First-principles data

Within HSE06 hybrid DFT, Nb5Au (Cmmm) is found to have a volume of 17.6 Å³ per atom.
La3Al4 (Immm) was studied in PET-MAD-S 1.6 (machine-learned potential) (remark: doubtful: it relaxed to a cell whose proportions differ from the given one's by over 8%), where its volume equals 27.0 Å³ per atom.
Within SOGGA, Nb2Mo2Co3 (P3m1) is found to have a volume of 13.4 Å³ per atom.
In experiments on Ag2Se (P212121), the volume is 19.86 Å³/atom (290 K, diffraction). Ag2Se (Pnma) was studied in DFT (PBEsol), where its volume equals 19.4 Å³ per atom.
Ba2MgBi2 (Ibam) was studied in HSE06 hybrid DFT, where its volume equals 39.6 Å³ per atom.
Within PET-OMAD-S (machine-learned potential), YZnGa3 (I4mm) is found to have a volume of 18.1 Å³ per atom.
Within DFT-LDA, Rb3NbSeSTe2 (Cm) is found to have a volume of 35.4 Å³ per atom.
Within r2SCAN meta-GGA, Ti5NbC2As2 (Amm2) is found to have a volume of 13.9 Å³ per atom.
BaSrMgS2I2 (I4mm) was studied in DFT-LDA, where its volume equals 28.6 Å³ per atom.
Within rev-vdW-DF2, SbGaSe2Te (Pm) is found to have a volume of 28.2 Å³ per atom.
VCr3Ru4 (Im-3m) was studied in r2SCAN meta-GGA, where its volume equals 13.4 Å³ per atom.
Within PET-OMat-S (machine-learned potential), FePtNi2 (I-4m2) is found to have a volume of 12.3 Å³ per atom.
CoPtSi (P4/nmm) was studied in SOGGA11, where its volume equals 13.0 Å³ per atom.
Within PET-MAD-S 1.6 (machine-learned potential), PdAuSn6Sb2 (C2) is found to have a volume of 25.3 Å³ per atom.
Ag7AuAl6 (Amm2) was studied in SevenNet-0 (machine-learned potential), where its volume equals 16.9 Å³ per atom.
ZnSiAsP (I2_12_12_1) was studied in HSE06 hybrid DFT, where its volume equals 20.3 Å³ per atom.
MgCd2SSe2 (Cmc2_1) was studied in HSE06 hybrid DFT, where its volume equals 26.8 Å³ per atom.
Measurements on SrHgO2 (P3221) find a volume of 20.14 Å³/atom (diffraction). Within SevenNet-l3i5 (machine-learned potential), SrHgO2 (R-3m) is found to have a volume of 21.1 Å³ per atom.
ordered HgSe0.5Te0.5 (Pmn2_1) was studied in mBEEF, where its volume equals 32.1 Å³ per atom.
Within MACE-MPA-0 (machine-learned potential), Ag3Cu (P4/nmm) is found to have a volume of 16.5 Å³ per atom.
FeAl5 (Pmma) was studied in r2SCAN+rVV10, where its volume equals 14.7 Å³ per atom.
Within r2SCAN meta-GGA, Pt4Cu3Al (C2/m) is found to have a volume of 13.6 Å³ per atom.
CsPbTlCl6 (P312) was studied in r2SCAN meta-GGA, where its volume equals 37.9 Å³ per atom.
Ga6P2As3Sb (Pmm2) was studied in PET-OMat-S (machine-learned potential), where its volume equals 23.7 Å³ per atom.
Within r2SCAN meta-GGA, PbCdSTe (R3m) is found to have a volume of 27.2 Å³ per atom.
CaCu4As2 (P4_2/mnm) was studied in r2SCAN meta-GGA, where its volume equals 15.5 Å³ per atom.
Within PET-MAD-S 1.6 (machine-learned potential), BaScAuTe3 (Cmcm) is found to have a volume of 30.5 Å³ per atom.
ordered Ga0.5Al0.5Sb (Pmn2_1) was studied in r2SCAN meta-GGA, where its volume equals 29.1 Å³ per atom.
Ni2AsSe2 (P6_3/mmc) was studied in r2SCAN+D3(BJ), where its volume equals 16.5 Å³ per atom.
Within HISS, TiWGe2Si2 (F222) is found to have a volume of 14.3 Å³ per atom.
Ag4AuSnBi2 (P-4m2) was studied in r2SCAN meta-GGA, where its volume equals 21.7 Å³ per atom.
Within r2SCAN meta-GGA, ordered Cd0.8Zn0.2Se0.4Te0.6 (R3m) is found to have a volume of 31.3 Å³ per atom.